Calculated properties

Crystal	Symmetry	Case	experiment	Theory	Remark	Result
Si1 Ti1 Zn2	P4/mmm, tetragonal	biaxial ε∥ = +2%, (001) plane	-	MACE-MPA-0 (machine-learned potential)	-	minimum optical phonon frequency ω_min at the Γ point (imaginary modes negative) 133.0 cm-1
spinel MgV2O4	Fd-3m	+1% biaxial strain in the (001) plane	unstrained MgV2O4 (Fd-3m): volume = 10.66 Å³/atom (diffraction)	DFT-PBEsol	not the ground state	mean atomic volume 10.4 Å³ per atom
Co1 Cu2	P-3m1, trigonal	-	-	SevenNet-l3i5 (machine-learned potential)	-	ΔEf 0.16 eV per atom
Cd4 Mg2 Se1 Te5	P3m1, trigonal	-	-	DFT-r2SCAN	-	cell parameter a 4.569 Å; unit cell dimension c 22.29 Å; crystallographic density Dx 5.008 g cm⁻³; average nearest-neighbor distance ⟨dNN⟩ 2.764 Å
Cd1 Ir1 Sr1 Zn1	Cm, monoclinic	-	-	DFT-r2SCAN	-	mean atomic volume 24.4 Å³ per atom
Al4 Y1 Zn1	P-3m1, trigonal	-	-	vdW-DF3-opt2	doubtful: it includes the strain energy of another functional's geometry	ΔEf -0.18 eV per atom
Mg2CdZnTe4	Pmm2	+3.38% shear strain between [010] and [100]	-	r²SCAN+D3(BJ)-ATM	-	strain-induced change in total energy 1.068 meV per atom; shear stress component 0.314 GPa
InVO4	F-43m	-	-	HSE06+BSE	-	lowest direct exciton binding energy 3.056 eV; spectral position of the lowest-energy bright exciton 2.833 eV
As2 Bi1 Cs1 Zn4	P4/mmm, tetragonal	2 GPa	-	HISS+SOC	-	theoretical energy band gap 0.00 eV
ScInN2	P4/nmm	-	-	PET-OMAD-S (machine-learned potential)	-	ΔEf -0.94 eV per atom
Bi2 P1 Y3	P-3m1, trigonal	-	-	MACE-MPA-0 (machine-learned potential)	-	C44 50.89 GPa; Poisson's ratio (Voigt–Reuss–Hill average) 0.258; polycrystalline longitudinal elastic wave velocity vl 3.908 km s⁻¹; polycrystalline transverse sound velocity 2.232 km s⁻¹; θD from elastic constants 242.3 K
ordered AlP0.75As0.25	P-4m2, tetragonal	biaxial ε∥ = +1%, (001) plane	-	DD-RSH-CAM	-	theoretical energy band gap 2.17 eV
BaSiSe3	C2/m	-	-	DFT-r2SCAN	-	ΔEf -1.33 eV per atom
ilmenite-type NiTiO3	-	-	-	DSH	not the ground state	theoretical energy band gap 5.17 eV
Hf1 N3 Nb1 V1	Cm, monoclinic	-	-	DFT-PBEsol	-	mean atomic volume 10.3 Å³ per atom
ordered Ge0.5Sn0.5S2	I-4, tetragonal	-	-	DFT-r2SCAN	-	mean atomic volume 26.4 Å³ per atom
ordered Zn0.5Cd0.5Cu2O3	Pmm2, orthorhombic	-	-	DFT-PBEsol	doubtful	cell parameter a 3.922 Å; unit cell dimension c 3.415 Å
In1 Rh3	Pm-3m, cubic	cell parameters taken from Pt3In	-	DFT-r2SCAN	-	minimum optical phonon frequency ω_min at the Γ point (imaginary modes negative) 92.83 cm-1; electron-phonon interaction constant lambda 0.734; average distance an electron travels between collisions at 300 K 3.000 nm
Al1 Ga1 N3 Sc1	Imm2, orthorhombic	-0.75% uniaxial strain parallel to [010]	-	PET-OMat-S (machine-learned potential)	-	mean atomic volume 10.0 Å³ per atom
Al3 Cu2 Pt1 Rh2	Cmm2, orthorhombic	-	-	DFT-PBEsol	without LO-TO splitting	maximum zone-center phonon frequency (no LO-TO splitting) 396 cm-1
Mo1 Se1 Te1	P-3m1, trigonal	-	-	optB88-vdW	-	mean atomic volume 23.4 Å³ per atom
In1 Sc1 Se2	P63/mmc, hexagonal	biaxially strained by +2% in the (0001) plane, cell otherwise fixed	-	B1WC	-	theoretical direct band gap 1.626 eV; strain-induced change in total energy 5.767 meV per atom; average in-plane normal stress (+ tensile, − compressive) 2.057 GPa
Al3 N2 P1	P3m1, trigonal	-	-	DFT-HSE06	-	bulk modulus K 142 GPa
Ca6 Se8 Zr1	Fm-3m, cubic	biaxial ε∥ = -1.5%, (001) plane	-	DFT-r2SCAN	-	minimum optical phonon frequency ω_min at the Γ point (imaginary modes negative) 76.36 cm-1